DFT results

Task: estimate the rev-vdW-DF2 result for PdGeS3 in Pnnm, #58.
Answer: total magnetic moment per atom 0.00 μB per atom

Q: What does HSE06 hybrid DFT give for CsTlGe2Te3 in P213?
A: The computed energy band gap is 1.70 eV.

Task: estimate the r2SCAN meta-GGA result for Ru2Cu4Si in I4/mmm.
Answer: atomic volume 12.1 Å³/atom

In the lab, ScCo2Sn (Fm-3m) shows a volume of 14.81 Å³/atom (diffraction).
Task: estimate the r2SCAN meta-GGA result for ScCo2Sn in I4/mmm, #139.
Answer: atomic volume 14.8 Å³/atom

Q: What does r2SCAN meta-GGA give for the (301) surface of V8MoGe in P2/m?
A: The surface formation energy is 2.46 J m⁻².

Task: estimate the r2SCAN meta-GGA result for tristrontium silicate in P4/ncc, #130.
Answer: mass density 4.72 g/cm3 and cohesive energy of the solid 5.91 eV/atom

Q: What does r2SCAN meta-GGA give for Ta6Re4Au in I4/mmm, #139?
A: The mass density is 18.37 g/cm3, the decomposition energy (negative if stable) is 71 meV per atom, the cohesive energy of the solid is 7.74 eV/atom and the density of states at the Fermi energy is 0.43 per eV per atom.

Q: What does r2SCAN meta-GGA give for AuAlWO6 in P2/c, #13?
A: The E_form is -1.92 eV/atom.